Calculated properties

According to DFT (r2SCAN), the (221) surface of TaSi₁₅B₈P₈ (C2) (remark: may be polar) has a surface energy of 1.6 J/m². According to DFT (r2SCAN), Ni21Sn2P6 (Fm-3m) has a formation energy of -0.4 eV per atom. At the r²SCAN+rVV10 level, Cd₂Ge₂SbAs₃ (C2) shows a volume of 26 Å³ per atom. At the RPBE level, the (116) surface of titanium gallium silicide Ti₄GaSi₇ (I4̄m2) shows an adsorption energy of H by RPBE of -0.14 eV, an adsorption energy of OH by RPBE of -0.911 eV and an adsorption energy of H less that of OH by RPBE of 0.77 eV. According to r²SCAN+rVV10, the rubidium silver telluride RbAg₃Te₂ (P1̄) (no spin) has a calculated least direct gap of 0.65 eV. According to AMSET (on r²SCAN's bands), the lead titanium tin oxide Pb₇Ti₁₂SnO₃₂ (Cm) (wavelength: 450, thickness: 1000, diameter: 30, bias: 2, gap: HSE06, bands: semilocal) has a mobility of electrons in the photodiode of 9.1 cm²/(V s) and a mobility of holes in the photodiode of 23.1 cm²/(V s). According to r²SCAN+U, the (110) surface of Ni₅GeO₄(BO₃)₂ (Pmc2₁) has a surface energy of 1.1 J/m². According to DFT (r2SCAN), Cu2GaBSe4 (I-4) has a bulk modulus of 81 GPa. At the hybrid DFT (HSE06) level, pyrochlore neodymium stannate (remark: 4f levels left out) shows a calculated band gap of 4.5 eV. In experiments on it, the band gap is 3.5 eV (pyrochlore). At the DFT (r2SCAN) level, the scandium indium sulfide Sc₂InS₄ (Fd3̄m) shows a net magnetic moment of 0.0 μB per atom. At the G0W0@r²SCAN level, Bi₂Te₃ (bismuth telluride) (R3̄m) (start: r²SCAN) shows a least direct gap by G0W0 from r2SCAN of 0.65 eV and an excess of the least direct gap over the band gap by G0W0 from r2SCAN of 0.00 eV. As measured, Bi2Te3 (R-3m) has a smallest direct gap of 0.18 eV. At the DFT (r2SCAN) level, ZrTaO4 (P21/c) (remark: no self-trapped carrier was found) shows an electron self-trapping energy of 0.00 eV. According to DFT (r2SCAN), Li2IrO3 (P-1) has a density of 7.88 g/cm³ and an energy above competing phases of 9 meV/atom. At the DFT (r2SCAN) level, the (101) surface of manganese cobalt germanide Mn₄Co₁₁Ge₅ (I4/m) shows a surface energy of 2.2 J/m². At the hybrid DFT (HSE06) level, a neutral O vacancy (V_O) in Ag₂ZrTeO₆ (R3̄) (O-rich) shows a formation energy of 2.5 eV. At the r²SCAN+rVV10 level, the (0001) surface of Sb₂SiS₄ (R3̄m) shows a surface energy of 0.1 J/m². According to DFT (r2SCAN), the (210) surface of Ti₂Ga₂Al intermetallic (P4/m) has a work function of 4.3 eV. At the DFT (r2SCAN) level, La3In2 (Immm) shows a bulk modulus of 44 GPa. At the the study of a defect (r²SCAN, along one configuration coordinate) level, Ti on Nb's site in Nb2MoO8 (P1) shows a width of the defect's emission band at half its height, at 300 K of 0.68 eV and a defect's Huang-Rhys factor of 16.9. At the r²SCANh level, Ag₁₆GaAl₁₅Se₈S₂₄ (P1) shows a calculated band gap with spin-orbit coupling of 2.88 eV, a density of 4.25 g/cm³ and an energy above competing phases of 7 meV/atom. According to DFT (r2SCAN), a C interstitial (Cᵢ) in Hf₃Pd₁₂Cd intermetallic (P4/mmm) has a binding energy of one added C atom of -1.82 eV, a volume that one added C atom takes up of 7.4 Å³ and a change of the cell's net moment with one C atom added of 0.00 μB. At the DFT (r2SCAN) level, Cu₇FeSn₄Se₄S₈ (P1) shows a net magnetic moment of 0.0 μB per atom. According to r²SCAN+rVV10, a neutral S vacancy (V_S) in barium yttrium silver sulfide Ba₂YAg₅S₆ (C2/m) has a change of the net moment by a vacancy of 0.00 μB. According to DFT (PBEsol), the nickel gallium arsenide Ni₈GaAs₂ (Immm) has a calculated band gap of 0.0 eV. At the r²SCAN+rVV10 level, a neutral Sb vacancy in CuSbS (Pnma) (Sb-rich) shows a formation energy of 0.7 eV. According to DFT (r2SCAN), Ag₇Cr₈Hf₈SnS₃₂ (Fmm2) has a formation energy of -1.2 eV per atom. At the DFT (r2SCAN) level, FeB2O4 (Pbcn) (remark: the magnetic order is undecided) shows a net magnetic moment of 0.0 μB per atom. At the r²SCAN+rVV10 level, the magnesium mercury sulfide Mg₂HgS₃ (Fdd2) shows a flatness of the equilibrium shape of 1.07. According to hybrid DFT (HSE06), wurtzite magnesium selenide has a calculated band gap of 3.7 eV. Experiment gives MgSe (zincblende, F-43m) a band gap of 4.0 eV. At the a learned potential, at 300 K with vibrations, on a structure that the potential relaxed and DFT didn't level, the titanium sulfide Ti₂S (Pnnm) shows a volume at 300 K with vibrations by a learned potential of 14.71 Å³ per atom. In the lab, Ti2S (Pnnm) shows a volume of 14.72 Å³/atom (diffraction). According to G0W0 with the Wannier-Mott model (from r²SCAN), Ge2SeS (P21/m) (remark: with the binding by the Wannier-Mott model) has a calculated optical gap by G0W0 and the Bethe-Salpeter equation of 1.70 eV. In experiments on Ge2SeS (alloy, Pnma), the band gap is 1.38 eV (polarised absorption and photoreflectance). According to DFT (r2SCAN), Fe6CoGe (R-3m) has a volume of 12 Å³ per atom.